Simulation summary

1. D022 TiAl3 [I4/mmm], at 3 GPa: PET-OMAD-S (machine-learned potential) (remark: without LO-TO splitting) highest phonon wavenumber at q = 0 (without LO–TO splitting) 351 cm⁻¹
2. LiNbO3 (lithium niobium oxide) [R3], R3 order with 43% unlike pairs: PBE (remark: doubtful: it includes the strain energy of another functional's geometry) ΔEf -2.5 eV per atom; vs measured: LiNbO3 (hexagonal, R3c): formation enthalpy = -1365.2 kJ/mol (298 K)
3. InSc3O6 [Pm]: SevenNet-0 (machine-learned potential) lowest ω_opt(Γ) (< 0 if imaginary) 97.33 cm⁻¹
4. pyrochlore Pb2Ta2O7 [Fd-3m]: MACE-MPA-0 (machine-learned potential) cell volume per atom 14 A^3/atom
5. body-centered cubic K: SevenNet-l3i5 (machine-learned potential) cell volume per atom 83 A^3/atom; vs measured: volume = 75.62 Å³/atom (diffraction)
6. Hf6AlBSb [P-6]: r2SCAN (remark: doubtful: it includes the strain energy of another functional's geometry) ΔEf -0.5 eV per atom
7. CrWP2Cl2 [P-6m2], at 1 GPa: rev-vdW-DF2 dilatation ΔV/V -1.641 %
8. NbHfCN [P4/mmm]: PBEsol cell volume per atom 11 A^3/atom